{"formula": "KNaCdS2", "sg": "P2/c", "case": "on the lattice of KAgCdS2", "xc": "r²SCAN", "remark": "without LO-TO splitting", "highest optical phonon frequency at Γ [cm-1]": 414}
{"formula": "Ba2ZnO3", "sg": "Immm", "experiment": "Ba2ZnO3 (C2/c): volume = 17.36 Å³/atom (diffraction)", "xc": "HSE", "cell volume per atom [Å3/atom]": 17.5}
{"formula": "NbCo3Si4", "sg": "R3", "xc": "GFN1-xTB (tight binding)", "remark": "without LO-TO splitting", "highest optical phonon frequency at Γ [cm-1]": 425}
{"formula": "TaNbWMo", "sg": "F-43m", "xc": "PET-OMAD-S (machine-learned potential)", "cell volume per atom [Å3/atom]": 16.4}
{"formula": "Zr2Pt2GeSi", "sg": "R3m", "xc": "PBEsol on HSE06 bands + spin-orbit coupling", "orientation-averaged electron mobility at 300 K [cm²/(V s)]": 59.05, "basal-plane component of the electron mobility tensor at 300 K [cm²/(V s)]": 59.53, "electron mobility along the c axis at 300 K [cm²/(V s)]": 58.09, "μp at 300 K (isotropic average) [cm²/(V s)]": 141.8, "μh in the basal plane at 300 K [cm²/(V s)]": 142.7, "hole mobility along the c axis at 300 K [cm²/(V s)]": 139.8}
{"formula": "Cd2In3GaO8", "sg": "R-3m", "xc": "PET-OMAD-S (machine-learned potential)", "K0 [GPa]": 142}
{"formula": "SrBi2ZrO6", "sg": "R3", "case": "at 4 GPa", "xc": "HSE", "computed minimum direct energy gap [eV]": 4.214}
{"formula": "corundum-type diiridium trioxide", "xc": "LDA", "cell volume per atom [Å3/atom]": 10.7}
{"formula": "chalcopyrite cadmium germanium diphosphide", "experiment": "band gap = 1.8 eV", "xc": "r²SCAN", "computed minimum direct energy gap [eV]": 1.247}
{"formula": "ZrAuAl", "sg": "P-6m2", "xc": "rev-vdW-DF2", "cell volume per atom [Å3/atom]": 18.4}
{"formula": "ScIn2AlN4", "sg": "R-3m", "case": "at 4 GPa", "xc": "HSE", "computed minimum direct energy gap [eV]": 3.076}
{"formula": "scandium orthovanadate (ScVO4)", "sg": "P2/c", "case": "uniaxial [010] strain of -2.4%", "experiment": "unstrained ScVO4 (I41/amd): volume = 11.72 Å³/atom (diffraction)", "xc": "PET-MAD-S 1.6+D3(BJ) (machine-learned potential)", "cell volume per atom [Å3/atom]": 10.0}
{"formula": "TiGeO4", "sg": "Pmc21", "xc": "mTASK", "computed Eg [eV]": 3.92}
{"formula": "MgZnSSe", "sg": "Pmm2", "case": "at 2 GPa", "xc": "PET-MAD-S 1.6 (machine-learned potential)", "cell volume per atom [Å3/atom]": 22.0}
{"formula": "FeNi4", "sg": "Immm", "xc": "PET-OMat-S (machine-learned potential)", "remark": "without LO-TO splitting", "highest optical phonon frequency at Γ [cm-1]": 269}
{"formula": "β-molybdenum monoboride", "sg": "Cmcm", "case": "(001) biaxial strain, ε = +0.8%", "xc": "GGA-PBEsol", "minimum optical phonon frequency ω_min at the Γ point (imaginary modes negative) [cm-1]": 193.6}